{"formula": "MgBeZn2Te4", "sg": "No. 156", "xc": "MS1", "effective mass of electrons [m0]": 0.16}
{"formula": "HfSn2Se6", "sg": "No. 148", "xc": "rVV10", "cell volume per atom [Å³ per atom]": 26.9}
{"formula": "Cd2Hg2ZnTe5", "sg": "No. 160", "xc": "DFT-PBEsol", "K0 [GPa]": 43}
{"formula": "Cu2HgPbS2Se2", "sg": "No. 42", "xc": "LAK", "remark": "doubtful: it includes the strain energy of another functional's geometry", "enthalpy of formation [eV/atom]": -0.26}
{"formula": "Ga3Al2P3Sb2", "sg": "No. 44", "case": "(001) biaxial strain, ε∥ = -3%, ε⊥ = 0", "xc": "PET-OMat-S (machine-learned potential)", "remark": "without LO-TO splitting", "maximum zone-center phonon frequency (no LO-TO splitting) [1/cm]": 432}
{"formula": "TiNb2MoN4", "sg": "No. 156", "xc": "DFT-r2SCAN", "cell volume per atom [Å³ per atom]": 10.4}
{"formula": "gamma′-Pt3Al", "case": "+1.6% equibiaxial strain in (110)", "xc": "CHGNet 0.3.0 (machine-learned potential)", "frequency of the lowest Γ-point optical mode (negative values denote imaginary frequencies) [1/cm]": 48.53}
{"formula": "Pb5SnSe3Te3", "sg": "No. 156", "xc": "DFT-r2SCAN", "remark": "doubtful", "orientationally averaged effective hole mass (harmonic average) [m0]": 0.117}
{"formula": "Ag2ScGaSe4", "sg": "No. 82", "xc": "PET-MAD-S 1.6 (machine-learned potential)", "stiffness matrix element C44 [GPa]": 13.22, "Poisson's ratio νH in the Hill approximation": 0.406, "polycrystalline longitudinal elastic wave velocity vl [km s⁻¹]": 3.582, "transverse acoustic velocity vT in polycrystalline form [km s⁻¹]": 1.423, "elastic Debye temperature θD [K]": 161.5}
{"formula": "MgCd5S6", "sg": "Cm", "case": "-1.2% biaxial strain in the (010) plane", "xc": "DFT-r2SCAN", "remark": "without LO-TO splitting", "maximum zone-center phonon frequency (no LO-TO splitting) [1/cm]": 343}
{"formula": "NbRu", "sg": "No. 65", "xc": "DFT-PBEsol", "cell volume per atom [Å³ per atom]": 15.5, "observed": "NbRu (P4/mmm): volume 15.88 Å³/atom (diffraction)"}
{"formula": "Au3TaSe2Te2", "sg": "No. 35", "xc": "PET-MAD-S 1.6 (machine-learned potential)", "shear modulus (VRH average) [GPa]": 22.25, "E_Hill [GPa]": 57.11, "Poisson's ratio νH in the Hill approximation": 0.283, "polycrystalline longitudinal elastic wave velocity vl [km s⁻¹]": 2.931, "transverse acoustic velocity vT in polycrystalline form [km s⁻¹]": 1.612, "elastic Debye temperature θD [K]": 174.7}
{"formula": "Bi3AsSe3Te3", "sg": "R3m", "xc": "PET-MAD-S 1.6+D3(BJ) (machine-learned potential)", "remark": "without LO-TO splitting", "maximum zone-center phonon frequency (no LO-TO splitting) [1/cm]": 198}
{"formula": "BaFeO3", "sg": "No. 221", "case": "(001) biaxial strain, ε∥ = -2.25%, ε⊥ = 0", "xc": "PBEsol+SOC", "near-Fermi-level density of states (DOS, window half-width ≈ 0.2 eV) [states/eV per atom]": 0.230, "highest spin magnetic moment among all atomic sites [μ_B]": 2.732, "max. abs. orbital moment on a single atom [μ_B]": 0.024}
{"formula": "Ba2AgAuO4", "sg": "C2/m", "xc": "DFT-PBEsol", "K0 [GPa]": 81}
{"formula": "Nb2TiSiC4", "sg": "No. 156", "case": "under +4.5% shear between [1-100] and [0001]", "xc": "LAK", "near-Fermi-level density of states (DOS, window half-width ≈ 0.2 eV) [states/eV per atom]": 0.412}
{"formula": "CaF2-type nickel disilicide", "xc": "LDA (VWN)", "near-Fermi-level density of states (DOS, window half-width ≈ 0.4 eV) [states/eV per atom]": 0.273}
{"formula": "SrBi2O4", "sg": "No. 166", "case": "+1.5% axial strain in the [11-20] direction", "xc": "CAM-B3LYP", "calculated Eg (direct) [eV]": 6.406}
{"formula": "ZrSSe", "sg": "No. 11", "case": "(100) biaxial strain, ε∥ = +1.5%, ε⊥ = 0", "xc": "DD-r2SCANH", "calculated Eg (direct) [eV]": 1.903}
{"formula": "Ti2VCN2", "sg": "No. 8", "xc": "DFT-PBEsol", "cell volume per atom [Å³ per atom]": 9.4}
{"formula": "Ba3In4O9", "sg": "No. 146", "xc": "DFT-r2SCAN", "effective mass of electrons [m0]": 0.28}
{"formula": "MoRuNi2", "sg": "I-4m2", "xc": "BEEF-vdW", "near-Fermi-level density of states (DOS, window half-width ≈ 0.2 eV) [states/eV per atom]": 1.040, "Fermi velocity averaged over the Fermi surface [10⁵ m/s]": 2.614}
{"formula": "AlGaPSb", "sg": "Cc", "xc": "PET-OMAD-S+D3(BJ) (machine-learned potential)", "shear modulus (VRH average) [GPa]": 35.90, "E_Hill [GPa]": 91.73, "maximum zone-centre phonon frequency ω_max of the modelled cell [1/cm]": 438.9, "alloy formation enthalpy from the I-42d parent compounds Al2PSb and Ga2PSb [meV per atom]": 4.569, "Poisson's ratio νH in the Hill approximation": 0.278, "theoretical Vickers hardness (Hv, empirical model) [GPa]": 5.421}
{"formula": "Ti4TaV3Mn2", "sg": "No. 38", "xc": "DFT-PBEsol", "frequency of the lowest Γ-point optical mode (negative values denote imaginary frequencies) [1/cm]": 70.71}